According to DFT (PBEsol), Sb2V2P3Cl3 (Pmm2, no. 25) (at 1.5 GPa) has a longest distance from Sb to its first shell of neighbours of 2.686 Å and a change in volume of -3.603 %. According to MACE-MPA-0 (machine-learned potential), ScAlO3 (R3m) (remark: without LO-TO splitting) has a top optical phonon of 620 cm⁻¹. At the GFN1-xTB (tight binding) level, ordered Sn0.125Ge0.875 (Cm, no. 8) (shear strain of +6.75% between the [010] and [100] directions) shows a density of states within about 0.2 eV of the Fermi level of 0.056 states/eV per atom, an energy relative to the unstrained cell of 9.792 meV/atom and a shear stress of 1.777 GPa. At the r2SCAN meta-GGA level, monoclinic potassium chlorostannate (+0.8% biaxial strain parallel to (010)) (remark: doubtful) shows a hole mass (harmonic mean over directions) of 2.762 m_e. At the DFT-LDA level, fcc nickel shows a density of states within about 0.2 eV of the Fermi level of 1.620 states/eV per atom, a mean Fermi velocity of 2.913 10⁵ m/s, a spin polarisation near the Fermi level of -80.08 % and a largest spin moment on one atom of 0.618 μB. Measurements on Ni (Fm-3m) find an ordered moment of 0.62 μB (for Ni, neutron scattering). At the HSE06@PBE level, ZrSnO4 (Pmn21) shows a calculated band gap of 3.73 eV. According to DFT (PBEsol), ZrTiO4 (I-4m2) (-1% biaxial strain in the (001) plane) has a lowest optical phonon at the zone centre (negative if imaginary) of -94.97 cm⁻¹. According to DFT-LDA, Mn3Ni3Sn2 (Pm, no. 6) has a net moment of 0.55 μB per atom. In experiments on Ni1.5Mn1.5Sn (alloy, Fm-3m), the saturation moment per atom is 1 μB (3 K, SQUID M(H) extrapolated from 7 T to zero field). At the DFT (PBEsol) level, ordered Ga0.5Al0.5As (Cm, no. 8) (remark: doubtful: it relaxed to a cell whose proportions differ from the given one's by over 8%) shows an energy relative to the Cm order of -0.468 meV/atom. According to PET-OMat-S (machine-learned potential), BaSr2Ti3O9 (P4/mmm, no. 123) (-1.6% biaxial strain parallel to (001)) has an energy relative to the unstrained cell of 7.051 meV/atom and a mean in-plane stress, positive in tension of -5.806 GPa. At the r2SCAN meta-GGA level, WVSeTe3 (P3m1, no. 156) (-1.2% biaxial strain parallel to (0001)) shows a largest spin moment on one atom of 1.129 μB. At the DFT (PBE) level, Ti6AgAu (I4/mmm, no. 139) (remark: doubtful) shows a net moment of 0.15 μB per atom. At the DFT (PBE) level, CdZn3O4 (R3m) shows a volume of 13.5 Å³ per atom. According to r2SCAN+rVV10, NbReSTe3 (P3m1, no. 156) has a volume of 24.3 Å³ per atom. At the MACE-MPA-0 (machine-learned potential) level, Al3Co (Imm2) shows a lowest optical phonon at the zone centre (negative if imaginary) of 185.5 cm⁻¹. At the PET-OMat-S+D3(BJ) (machine-learned potential) level, NiPS3 (C2/m) (+3% biaxial strain in the (001) plane) shows an energy relative to the unstrained cell of 15.73 meV/atom and a mean in-plane stress, positive in tension of 4.607 GPa. At the DFT (PBE) level, Pd4Ni3 (R-3m, no. 166) (ISPIN = 1) (remark: doubtful: it includes the strain energy of another functional's geometry) shows an energy relative to the ferromagnetic start of 102.9 meV per Ni atom. According to DFT (PBE), a sheet of WSSe (remark: without LO-TO splitting) has a top optical phonon of 408 cm⁻¹. According to GFN1-xTB (tight binding), GeSi5 (P3m1, no. 156) has a volume of 22.3 Å³ per atom. At the PBE+D2 level, rocksalt gallium mononitride (Fm-3m, no. 225) shows a calculated smallest direct gap of 2.569 eV. When GaN (P63mc) is measured, the band gap is 3.44 eV (direct). At the PBE+D3(BJ) level, ordered MoSe0.75S1.25 (Cm, no. 8) (-3.6% (100) biaxial strain, out-of-plane dimension fixed) shows a hole mass (harmonic mean over directions) of 1.034 m_e, an energy relative to the unstrained cell of 42.46 meV/atom and a mean in-plane stress, positive in tension of -10.93 GPa. At the DFT (PBEsol) level, HfTiN (Cmmm, no. 65) (under uniaxial strain of -3% in the [010] direction, other dimensions fixed) shows a mean distance to the nearest neighbour of 2.099 Å, a shortest distance from N to its first shell of neighbours of 2.086 Å and a longest distance from N to its first shell of neighbours of 2.172 Å. According to vdW-DF2, NbWS4 (P-6m2, no. 187) has a lowest optical phonon at the zone centre (negative if imaginary) of 14.90 cm⁻¹. At the PW91 level, HgPbBi2 (P3m1, no. 156) (remark: doubtful) shows a mean Fermi velocity of 4.092 10⁵ m/s.